Computed values

| Crystal | Space group | experimental value | Theory | Mean atomic volume [Å³/atom] |
|---|---|---|---|---|
| Ni2GaAl | Fm-3m | - | DFT (r2SCAN) | 11.8 |
| WC-type NbN | - | volume 10.44 Å³/atom (diffraction) | DFT (r2SCAN) | 10.9 |